With PBEsol, we obtain for AlBNAs [No. 160] (biaxially strained by -0.75% in the (10-10) plane) (remark: without LO-TO splitting) a highest Γ-point phonon frequency of 880 cm⁻¹. With PBEsol, we obtain for Te2P2O9 [No. 9] a lattice parameter along the a axis of 5.378 Å, a unit-cell edge length b of 13.66 Å, a c-axis lattice parameter of 9.619 Å, a ρ_calc of 4.455 g/cc, a nearest-neighbor distance averaged over all atoms of 1.640 Å and a β angle of the conventional unit cell of 103.4 °. In experiments on Te2P2O9 (Cc), a = 5.382, b = 13.699, c = 9.587 Å (single crystal, 298 K, single-crystal X-ray diffraction, on the paper's own axes). Calculations on SnH [P42/mmc] with PBEsol yield a ρ_calc of 6.272 g/cc, a nearest-neighbor distance averaged over all atoms of 2.139 Å, a lattice parameter along the a axis of 3.920 Å, a c-axis lattice parameter of 4.126 Å and a mean Sn-site bond distance (CN = 4) of 2.215 Å. With MS2, we obtain for SnZnAg2H8 [No. 156] an average DOS within approximately ±0.4 eV of the Fermi level of 0.104 states/eV per atom. Calculations on cubic ZrBaO3 [No. 221] (-2.4% [111] uniaxial strain) with GLLB-SC yield a me* of 0.56 m_e. Calculations on SnLi4H4 [No. 87] with SevenNet-l3i5 (machine-learned potential) (remark: doubtful: it relaxed to a cell whose proportions differ from the given one's by over 8%; without LO-TO splitting) yield a highest Γ-point phonon frequency of 1159 cm⁻¹. Calculations on GeO2 [No. 198] with LDA (remark: doubtful) yield a hole effective mass (harmonic mean over directions) of 6.196 m_e. Calculations on wurtzite GaSb [P63mc] with RPBE yield a B0 of 40 GPa. Measurements on GaSb (zincblende, F-43m) find a bulk modulus of 57 GPa. With PBE, we obtain for Zn4Se3Te [No. 8] (+2% [010] uniaxial strain) a calculated direct gap Eg,dir of 0.847 eV. With rSCAN, we obtain for SnSi2Ge3 [No. 8] (Cm configuration) (remark: doubtful: it includes the strain energy of another functional's geometry) a ΔEf of 0.07 eV atom⁻¹. With r2SCANh, we obtain for HfGeO4 [No. 115] (at the lattice parameters of HfTiO4) a calculated band gap of 2.10 eV. Calculations on Hf3WSe2Te6 [No. 156] with rev-vdW-DF2 yield an average DOS within approximately ±0.4 eV of the Fermi level of 0.448 states/eV per atom. With PBE, we obtain for Ta2W2HfC5 [C2] (at 8 GPa) an average DOS within approximately ±0.2 eV of the Fermi level of 0.623 states/eV per atom. Calculations on Ga3PAs2 [No. 156] with GW (G0W0@PBEsol) yield a calculated direct gap Eg,dir of 1.218 eV. With PBE, we obtain for zinc blende ScN [No. 216] (at 4.5 GPa) a static dielectric constant of 13.0. Experiment gives ScN (Fm-3m) a static permittivity of 29.5 (film, spectroscopic ellipsometry). With PET-OMAD-S (machine-learned potential), we obtain for NbTiN2 [No. 12] a ΔEf of -1.58 eV atom⁻¹. Calculations on Pb2Bi2Se5 [P-3m1] (+1% biaxial strain in the (0001) plane) with PBEsol yield a calculated band gap of 0.26 eV. With r2SCAN, we obtain for Co5O8 [F-43m] a max. atomic spin moment ms of 2.679 Bohr magnetons. With PBE, we obtain for InAl2GaO6 [No. 8] a shortest Al–neighbor distance in the first coordination shell of 1.789 Å and a d_max from Al to its first coordination shell of 2.071 Å. With r2SCAN, we obtain for SnCs2GeI6 [No. 83] a calculated direct gap Eg,dir of 0.273 eV. In experiments on SnCs2GeI6 (alloy, R3m), the band gap is 1.5 eV (film, optical absorption). Calculations on FeAgLiTe2 [No. 12] (at 1.5 GPa) with PBEsol (remark: not the ground state) yield a calculated band gap of 0.00 eV. Calculations on C49 HfSi2 with SCAN yield an average DOS within approximately ±0.2 eV of the Fermi level of 0.219 states/eV per atom. With PBEsol, we obtain for InGaAlAs3 [Cm] (-1% uniaxial strain along [001]) a me* of 0.04 m_e. Calculations on TiHfGe2 [No. 51] (+3.6% biaxial (001) strain at constant perpendicular cell length) with PBEsol yield a calculated band gap of 0.00 eV.